* monoclinic ReNb3Se8 (space group #8), sheet, 2 layers thick: DFT (PBEsol) N(E) within ~0.2 eV of E_F 0.556 states/eV per atom, largest local spin magnetic moment μ_spin 0.000 μB
* CaIrSn (space group P31m): hybrid DFT (HSE06) N(E) within ~0.4 eV of E_F 0.351 states/eV per atom
* hexagonal GaAu2Sr (space group #194), substitutional Cd impurity at the Au site, 1 of 16 replaced: hybrid DFT (HSE06) N(E) within ~0.4 eV of E_F 0.397 states/eV per atom
* Cu2HgSnS4 (space group I-42m): hybrid DFT (HSE06) heat of formation -0.39 eV per atom
* trigonal AuPt2 (space group #164), (0001) surface, 13.9 Å thick: WC work function Φ 6.13 eV
* monoclinic Cd3PbS4 (space group #8): DFT (PBEsol) Hill-averaged shear modulus G_H 12.39 GPa, E_VRH 33.50 GPa, Poisson's ratio (Hill) 0.352, polycrystalline P-wave velocity 3.128 km s⁻¹, transverse acoustic velocity v_T in polycrystalline form 1.494 km s⁻¹
* monoclinic PbIn2ThTe4 (space group #10), substitutional Br impurity at the Te site (next to 3 In, 2 Pb and 1 Th), 1 of 16 replaced: DFT (PBEsol) (remark: doubtful) energy of substitution -0.45 eV
* cubic Al3Fe2Si (space group #227), substitutional Sn impurity at the Fe site, 1 of 8 replaced: DFT (r2SCAN) a-axis lattice constant 10.87 Å, mean dopant–neighbour distance over the 12 closest atoms 2.706 Å, relative change in mean atomic volume 5.841 %
* L12 Co3V, substitutional Au impurity at the Co site, 1 of 24 replaced: DFT (r2SCAN) energy of substitution 0.96 eV
* orthorhombic Si3CGe2 (space group #20), neutral C-on-Si antisite (next to 1 C), 24-atom cell, chemical potentials of the pure elements: hybrid DFT (HSE06) (remark: doubtful: it includes the strain energy of another functional's geometry) E_form 2.73 eV
* orthorhombic CN (space group #58), substitutional Co impurity at the C site, 1 of 16 replaced: r2SCAN+rVV10 (remark: doubtful) calculated largest energy gap near the Fermi level 0.980 eV
* La2ScPd4Sb3 (space group C222), Sr substituting for La, 1 in 6: DFT (r2SCAN) N(E) within ~0.4 eV of E_F 0.489 states/eV per atom
* rhombohedral Sc2TeS (space group #160), neutral vacancy on the Te sublattice, 28-atom cell, chemical potentials of the pure elements: DFT (r2SCAN) E_form 3.64 eV
* high-temperature hexagonal barium aluminum oxide, substitutional Fe impurity at the Al site, doped with 25% iron: r2SCAN+SOC calculated largest energy gap near the Fermi level 2.764 eV, calculated E_LUMO − E_HOMO 2.764 eV; vs measured: BaAl2O4 (P63): optical gap 6.5 eV (roughly, at 10 K, by ultraviolet excitation spectroscopy, on a powder)
* tetragonal NbTa2TiC4 (space group #99), substitutional Mo impurity at the Ta site (site 1 of 2), 1 of 8 replaced: DFT (PBEsol) N(E) within ~0.4 eV of E_F 0.323 states/eV per atom
* orthorhombic InLa3O6 (space group #36), substitutional Fe impurity at the In site, 1 of 4 replaced: DFT (r2SCAN) net spin magnetisation per cell 5 μB, largest local spin magnetic moment μ_spin 3.778 μB
* HfTiC2 (space group Pmmn): PET-OMAD-S (machine-learned potential) lowest optical phonon frequency at Γ (imaginary shown as negative) 141.9 cm-1
* YAlO3 (space group Pnma): DFT (PBEsol) cell volume per atom 10.1 Å³/atom; vs measured: YAlO3 (P63/mmc): volume 12.34 Å³/atom (diffraction)
* cubic RhKCs2F6 (space group #225), (110) surface, 9.6 Å thick: hybrid DFT (HSE06) ionisation energy 6.03 eV
* YSc2Pd4Zn (space group R-3m), Li substituting for Zn, 1 in 4: r2SCAN+rVV10 energy of substitution 0.30 eV
* hexagonal PdSrTe (space group #187), (11-20) surface, 6.9 Å thick: r2SCAN+SOC ionisation energy 3.99 eV
* HgSnS (space group P3m1), (11-20) surface, 3.9 Å film: DFT-LDA electron affinity (EA) 4.06 eV
* hexagonal W3Ti2N5 (space group #187), substitutional B impurity at the N site (site 2 of 3), 1 of 20 replaced: HISS+SOC N(E) within ~0.4 eV of E_F 0.139 states/eV per atom
* GaNbF6, (001) film, ~13 Å thick, indexed on the ordered crystal's axes, outermost F replaced by Br: hybrid DFT (HSE06) ionisation energy 7.74 eV
* orthorhombic NbAgSe3 (space group #63): DFT-LDA (remark: doubtful: it includes the strain energy of another functional's geometry) heat of formation -0.55 eV per atom
* monoclinic CrCa2PO7 (space group #8), neutral vacancy on the O sublattice (site 1 of 5), 33-atom host supercell: DFT (r2SCAN) net spin magnetisation per cell 5 μB
* monoclinic In2PdSc (space group #12): hybrid DFT (HSE06) N(E) within ~0.4 eV of E_F 0.470 states/eV per atom
* Mn2As2O7 (space group C2/m), (110) surface, 5.2 Å film: HLE17 (remark: not the ground state) electron affinity (EA) 5.59 eV
* HfSnSe2Te2 (space group P3m1): r2SCAN+D3(BJ) a-axis lattice constant 3.912 Å, lattice constant c 13.04 Å
* tetragonal TiZrHf2N4 (space group #123): hybrid DFT (HSE06) N(E) within ~0.4 eV of E_F 0.310 states/eV per atom
* orthorhombic Au5LuY2 (space group #38): DFT (PBEsol) calculated VBM–CBM gap 0.00 eV
* hexagonal ScLuY2O6 (space group #187), (11-20) surface, 3.6 Å thick: HSEsol+SOC (remark: doubtful: it includes the strain energy of another functional's geometry) E_surf 1.15 J/m2